Calculated properties

Within r2SCAN+U, CrTiF6 (space group No. 139) is found to have a m*_DOS (electrons) of 32 m_e, a conduction band effective density of states Nc at 300 K of 4.6e+21 per cm³, an energy offset of the next same-spin conduction band of 0.00 eV, a hole eff. mass of 1.9 m_e, a valence band DOS mass of 4.1 m_e and an effective density of states in the valence band at 300 K of 2.1e+20 per cm³.

Within r2SCAN+rVV10, NH4Be(NH3)F3·NH3 (space group No. 19) is found to have a shortest N–H distance of 1.02 angstrom and a shortest Be–F distance of 1.54 angstrom.

Within HSE, Ca2RhTaO6 (space group No. 14) is found to have a calculated Eg (direct) of 2.98 eV, a calculated band gap in the presence of spin-orbit coupling of 2.93 eV and a calculated lowest direct energy gap with spin–orbit effects of 2.98 eV.

Within r²SCAN, Y6IrGe2 (space group No. 189) is found to have a germanium electric field gradient (Vzz) of 1.81 ×10²¹ V/m², an asymmetry parameter η of the Ge EFG tensor of 0.00, an unsigned quadrupole coupling constant (QCC) of Ge of 8.59 MHz and a highest Ge NQR frequency of 1.43 MHz.

CaPtGa4 (space group Cmcm) was studied in r²SCAN, where its mean atoms-in-molecules (AIM) basin volume for Ca equals 13.4 Å³, its mean atoms-in-molecules (AIM) basin volume for Pt equals 24.0 Å³ and its mean atoms-in-molecules (AIM) basin volume for Ga equals 18.3 Å³.

Within r²SCAN, V2Ru3Si2 (space group No. 160) is found to have a volume of 14 Å³ per atom.

LaCuGa (space group No. 187) was studied in r²SCAN, where its n(Ga 4s) per atom summed over filled states equals 1.2, its mean energy of the filled gallium 4s states measured from the Fermi level equals -6.17 eV, its n(Ga 4p) per atom summed over filled states equals 2.4 and its mean energy of the filled gallium 4p states measured from the Fermi level equals -1.75 eV.

SrNiRh2Ga4 (space group No. 166) was studied in r²SCAN, where its interband part of Im ε(ω) at a photon energy of 0.5 eV equals 49, its interband part of Im ε(ω) at a photon energy of 0.75 eV equals 32, its interband part of Im ε(ω) at a photon energy of 1 eV equals 32, its interband part of Im ε(ω) at a photon energy of 1.25 eV equals 23, its interband part of Im ε(ω) at a photon energy of 1.5 eV equals 21 and its interband part of Im ε(ω) at a photon energy of 2 eV equals 12.

Within r²SCAN, lutetium dodecaboride (space group No. 225) is found to have a bulk modulus B0 of 225 GPa. Measurements on it find a bulk modulus of 224.9 GPa (experimental value quoted from Czopnik et al.).

Within r²SCAN, Y2Pd3CuSi4 (space group No. 115) is found to have a Drude plasma frequency of 5.35 eV, a √⟨v_F²⟩ of 7.65 ×10⁵ m/s, a product of electrical resistivity ρ and carrier mean free path λ of 13.3 ×10⁻¹⁶ Ω m², a minimum plasma frequency of 4.46 eV, a highest plasma frequency ωp in any direction of 5.75 eV and a resistivity scaling figure of merit ρλ for the best axis of 11.4 ×10⁻¹⁶ Ω m².

sodium orthotitanate (space group No. 2) was studied in r²SCAN, where its mean atoms-in-molecules (AIM) basin volume for Na equals 9.0 Å³, its mean atoms-in-molecules (AIM) basin volume for Ti equals 8.5 Å³ and its mean atoms-in-molecules (AIM) basin volume for O equals 20.1 Å³.

Within r2SCAN+rVV10, Ba4MgRh2Cu (space group No. 187) is found to have a mean atoms-in-molecules (AIM) basin volume for Ba of 47.2 Å³, a mean atoms-in-molecules (AIM) basin volume for Mg of 12.1 Å³, a mean atoms-in-molecules (AIM) basin volume for Rh of 36.2 Å³ and a mean atoms-in-molecules (AIM) basin volume for Cu of 20.8 Å³.